Formula & Symmetry & Case & Method & Calculated minimum direct band gap [eV] & experiment \\
\hline
(0001) beta-Si3N4 surface & - & slab thickness = 4.4 Å & vdW-DF-cx & 1.310 & bulk Si3N4 (c (cubic), Fd-3m): band gap 4.8 eV \\
(0 0 1) wolframite NbInO4 surface & - & slab thickness = 7.8 Å & PBE0@PBE & 5.029 & - \\
MoO3-II & - & - & PBE0@PBE & 4.964 & MoO3 (orthorhombic alpha-MoO3, Pnma): smallest direct gap 3.2 eV (nanostructure, diffuse reflectance spectroscopy) \\
(0001) corundum-type Ga2O3 surface & - & slab thickness = 4.5 Å & DFT-LDA & 2.231 & bulk Ga2O3 (α (corundum), R-3c): smallest direct gap 5.3 eV \\
(11-20) HfSiC2 surface & R3m, rhombohedral & slab thickness = 9.8 Å & r2SCAN meta-GGA & 1.164 & - \\
(1 1 0) 3C-SiC surface & F-43m, cubic & 4.6 Å layer with hydrogen surface passivation & HSE06@PBE & 3.856 & bulk SiC (3C, F-43m): smallest direct gap 6.0 eV (298 K) \\
(1 1 0) InP surface & - & slab thickness = 12.6 Å & HSE06@PBE & 1.585 & bulk InP (sphalerite, F-43m): band gap 1.35 eV (at Γ) \\
(11-20) rhombohedral Al4C3 surface & - & slab thickness = 6.6 Å & r2SCAN meta-GGA & 1.964 & - \\
(0 1 0) Ga4PAs3 surface & Cm, monoclinic & slab thickness = 8.0 Å & DFT (PBEsol) & 1.423 & Ga4PAs3 (alloy, F-43m): band gap 1.72 eV (film, photoluminescence) \\
B1 ZnO & - & - & HSE06@PBE & 3.802 & ZnO (wurtzite, P63mc): band gap 3.37 eV (bulk) \\
Sb2Se2Te & R3m, rhombohedral & freestanding sheet, 3 ML & HSE03 & 0.198 & - \\
(1 0 0) AlInN2 surface & Pna21, orthorhombic & slab thickness = 11.5 Å & HSE06@PBE & 2.130 & Al0.5In0.5N (alloy, wurtzite, P63mc): optical gap 2.56 eV (film, sputtered on sapphire, degenerate n-type 10^20-10^21 cm-3, Burstein-Moss shifted) \\
(11-20) Pb5S3SeTe surface & R3m, rhombohedral & slab thickness = 4.3 Å & HSEsol & 2.123 & - \\
(11-20) AlGa4P5 surface & R3m, rhombohedral & slab thickness = 3.9 Å & DFT (PBEsol) & 2.022 & - \\
Mo5Se7Te3 & Cm, monoclinic & freestanding sheet, 2 ML & rev-vdW-DF2 & 0.875 & - \\
(11-20) Ga2CS surface & R3m, rhombohedral & slab thickness = 7.0 Å & DFT (PBE) & 1.129 & - \\